Calculated properties

[MACE-MPA-0 (machine-learned potential)] AgCuGa2O4 (space group P-6m2), at 3 GPa (remark: without LO-TO splitting): highest phonon wavenumber at q = 0 (without LO–TO splitting) = 678 cm⁻¹
[optB88-vdW] Y₃N₂ (space group P3̄m1): density of states within about 0.2 eV of the Fermi energy = 0.311 states/eV per atom
[PET-MAD-S 1.6 (machine-learned potential)] PbGeO₄ (space group Pnc2): B_0 = 157 GPa
[MACE-MPA-0 (machine-learned potential)] Ta₂BaK₂O₇ (space group I4/mmm), under 4 GPa pressure: lowest zone-center optical phonon frequency (negative if imaginary) = 67.45 cm⁻¹
[LDA] In4Al3P6Bi (space group Cm): calculated energy gap = 0.6 eV
[PBEsol] Fe₃Ge (space group Pm3̄n): average volume per atom = 12 Å³/atom; vs experimental value: Fe3Ge (P63/mmc): volume = 12.21 Å³/atom (diffraction)
[PBEsol] Mg₂Zn₃STe₄ (space group R3m): electron effective mass = 0.12 m₀
[PBE0] BaPdTe (space group Cmcm): calculated energy gap = 1.3 eV
[r2SCAN] Zn3Se2Te (space group P3m1): lowest zone-center optical phonon frequency (negative if imaginary) = 29.42 cm⁻¹
[PBEsol] AuScMg₂ (space group P4mm): product of resistivity and electron mean free path in the ab plane = 14.35 10⁻¹⁶ Ω m², ρ_0 × λ (∥ c) = 13.08 10⁻¹⁶ Ω m², ν_VRH = 0.288, aggregate compressional wave velocity V_P = 4.057 km s⁻¹, transverse sound velocity v_t of the polycrystalline aggregate = 2.213 km s⁻¹, Debye temperature derived from elastic moduli = 270.1 K
[MS1] Hf₃Ta₂Zr (space group P4/mmm): density of states within about 0.2 eV of the Fermi energy = 1.686 states/eV per atom
[HSE06] Al₂InScN₄ (space group P2/m), under 6 GPa pressure: calculated energy gap = 3.1 eV
[vdW-DF3-opt1] TiZrTe₄ (space group C2/m), under 2 GPa pressure: density of states within about 0.2 eV of the Fermi energy = 0.389 states/eV per atom
[PBEsol+SOC] AgNi₇ (space group Fm3̄m): largest local spin magnetic moment μ_spin = 0.620 Bohr magnetons, largest single-atom μ_orb (magnitude) = 0.052 Bohr magnetons
[MACE-MPA-0 (machine-learned potential)] Ta2HfVN4 (space group P4mm): E_f = -1.2 eV per atom
[HSE12s] TaNbP2 (space group Pmm2) (remark: without LO-TO splitting): highest phonon wavenumber at q = 0 (without LO–TO splitting) = 414 cm⁻¹
[PBEsol] Si₃Ni₂ (space group I4/mmm): lowest zone-center optical phonon frequency (negative if imaginary) = 146.2 cm⁻¹
[r2SCAN+D4] AlAuSeTe (space group I2₁2₁2₁) (remark: doubtful: it includes the strain energy of another functional's geometry): E_f = -0.4 eV per atom
[HSE06] indium(III) nitride, +3% shear, axes [11̄00] and [0001]: calculated smallest direct gap = 0.685 eV, strain energy E_s = 2.256 meV atom⁻¹, shearing stress (τ) = 1.796 GPa; vs experimental value: unstrained InN (P63mc): band gap = 0.69 eV
[r2SCAN] zinc-blende aluminum nitride, -1.5% uniaxial deformation along [111], cell otherwise fixed: strain energy E_s = 3.735 meV atom⁻¹, stress along the uniaxial loading direction (positive for tension) = -7.315 GPa
[optB88-vdW] TiTlAuAg₂S₄ (space group P4̄2m): calculated energy gap = 1.1 eV
[PET-MAD-S 1.6 (machine-learned potential)] ZrVPb (space group I4/mmm): elastic stiffness constant C44 = 38.40 GPa, ν_VRH = 0.328
[HSE12s] Zr₂N (space group P3̄m1) (remark: without LO-TO splitting): highest phonon wavenumber at q = 0 (without LO–TO splitting) = 515 cm⁻¹
[MS0] half-Heusler IrHfAs: calculated energy gap = 0.0 eV